Simulation summary

Within r²SCAN+rVV10, RuCd7As16 in I222 is found to have a magnetic moment per atom of 0.00 μB/atom.
A (021) slab of AgZnGaS$_3$ in No. 20 was studied in DFT (r2SCAN), where its E$_{surf}$ equals 0.50 J m-2.
Within DFT (r2SCAN), the (21-31) surface of Hf2TaW3 in R-3m is found to have an E$_{surf}$ of 3.20 J m-2.
Within hybrid DFT (HSE06), NaLiMgGeSe$_4$ in No. 82 is found to have a calculated minimum direct band gap of 3.28 eV and a calculated E$_g$^SOC of 2.90 eV.
Within DFT (r2SCAN), GdLu2H3O3 in Imm2 is found to have an average volume per atom of 11.8 Å^3/atom.
A neutral O-site vacancy in Ni$_2$AlTaO$_6$ in No. 146 was studied in r²SCAN+U, where its change in total cell magnetization due to one vacancy equals 0.00 Bohr magnetons.
A (100) slab of Li$_2$CaNi$_3$O$_8$ in No. 212 (on: anion) was studied in DFT (r2SCAN), where its H adsorption energy at an anion site equals -2.34 eV.
Within DFT (r2SCAN), Hf$_{25}$Pd$_3$Ge$_{12}$ in No. 162 is found to have a mass density of 12.31 g cm⁻³, an energy relative to competing phases of 60 meV atom⁻¹, a crystal binding energy relative to isolated atoms of 6.12 eV/atom and a density of states at the Fermi level of 0.56 per eV per atom.
Mn$_2$GeSi$_4$O$_{12}$ in No. 1 was studied in r²SCAN+U+rVV10, where its mass density equals 3.59 g cm⁻³ and its energy relative to competing phases equals 65 meV atom⁻¹.
Pb$_3$TiO$_6$ in No. 36 was studied in TASK, where its calculated offset of the lowest direct gap above the band gap from the TASK meta-GGA equals 0.16 eV.
Within DFT (r2SCAN), CuV$_4$O$_{10}$ in No. 12 (remark: the magnetic order is undecided) is found to have a maximum magnetic moment on an individual atom of 0.28 Bohr magnetons, a magnetization of 0.00 T, an absolute value of the spin polarization at E$_F$ of 0.00 % and an energetic preference for ferromagnetism over the lowest-lying alternative ordering of -1 meV per magnetic atom.
Within DFT (r2SCAN), Mg$_{13}$Hg$_4$Al$_{12}$ in No. 217 is found to have a formation enthalpy of 0.01 eV/atom.
Within DFT (r2SCAN), skippenite (Bi$_2$TeSe$_2$) is found to have a magnetic moment per atom of 0.00 μB/atom.
Within the study of adsorption in HSE06+D4 (starting from r²SCAN's structures), the (0001) surface of TaNb2Ga2C2 in P-3m1 is found to have an adsorption energy E$_{ads}$ of CO calculated using HSE06 with the D4 dispersion correction of -1.02 eV.
W$_3$TeF$_{16}$ in No. 1 (non-spin-polarized) was studied in r²SCAN+rVV10, where its formation enthalpy equals -2.69 eV/atom.
Within r²SCAN+rVV10, a (11$\bar{2}$0) slab of α-MnBi is found to have an E$_{vac}$ − E$_F$ of 4.32 eV.
A neutral Al-site vacancy in LiNiAlBr$_6$ in No. 2 was studied in DFT (r2SCAN), where its change in total cell magnetization due to one vacancy equals 1 Bohr magnetons.
Ir$_6$Pt$_2$B$_8$Br$_3$ in No. 2 was studied in DFT (r2SCAN), where its formation enthalpy equals -0.27 eV/atom.
Within DFT (r2SCAN), NaTi$_9$Ta$_4$NS$_{25}$ in No. 1 is found to have a formation enthalpy of -1.41 eV/atom.
RbNaO in R-3m was studied in r²SCAN+rVV10, where its formation enthalpy equals -1.21 eV/atom.
Within DFT-PBEsol, MgZrRh$_2$ in No. 225 is found to have a mass density of 8.42 g cm⁻³, an energy relative to competing phases of -56 meV atom⁻¹ and a density of states at the Fermi level of 0.26 per eV per atom.
Be$_2$CO$_4$ in No. 148 was studied in DD-r²SCANH, where its calculated E$_{gap}$ equals 11.41 eV.
Nb$_5$N$_6$ in No. 65 was studied in DFT (r2SCAN), where its average volume per atom equals 11.3 Å^3/atom. Experiment gives Nb5N6 (P63/mcm) a volume of 11.02 Å³/atom (diffraction).
Within G0W0 from r²SCAN (with r²SCAN's spin-orbit coupling added), As$_4$O$_6$ in No. 194 is found to have a calculated smallest direct gap from G0W0 with spin-orbit coupling of 6.65 eV and a calculated G0W0+SOC direct–fundamental gap difference of 0.03 eV.